First-principles data

Compound, Symmetry, Case, experimental value, Method, Remark, Result
WSSe, -, freestanding sheet, -, r2SCAN, -, formation enthalpy -0.46 eV atom⁻¹
GaAl3N4, P-43m, -, "Al0.75Ga0.25N (alloy, wurtzite, P63mc): band gap 5.25 eV (film, 300 K, deep-UV photoluminescence)", GW (G₀W₀@PBEsol), -, calculated smallest valence-to-conduction band gap at the same k-point 4.809 eV
Sr2HfGeO6, Fm-3m, -, -, PBE, -, conduction-band effective mass 0.37 m_0
ordered Ge1.5Si1.5N4, P-6, -, -, PBEsol, -, calculated E_gap 3.08 eV
CuAu-ordered GaAlAs2, P-4m2, -, -, HSE06@PBE, -, calculated E_gap 1.75 eV
Sn3GeTe3Se, R3m, -1% biaxial strain in the (0001) plane, -, r2SCAN, -, atomic volume 31.3 Å^3/atom
MgSnN2, R3m, -, -, PBEsol, -, lowest zone-center optical phonon frequency (negative if imaginary) 118.9 cm^-1
V2Se5 (vanadium selenide), I4/mmm, -, -, PET-MAD-S 1.6 (machine-learned potential), -, atomic volume 34.0 Å^3/atom
Ta-W compound TaW, Cmmm, on the lattice of HfW, -, PBE, -, nearest-neighbor distance averaged over all atoms 2.864 Å; mean distance d_avg of the 8 nearest atoms from the Ta site 2.880 Å
Mg3N2O8, P21/c, -, -, mBJ, doubtful, directionally averaged hole effective mass (harmonic mean) 8.486 m_0
BST50, Fm-3m, +1.12% shear strain between [001] and [110], -, SevenNet-l3i5+D3(BJ) (machine-learned potential), -, energy relative to the unstrained structure 0.528 meV atom⁻¹; shear stress 1.213 GPa
Sr3ZrSn2O9, Cmmm, -, -, MACE-MPA-0 (machine-learned potential), without LO-TO splitting, highest optical phonon frequency at Γ 756 cm^-1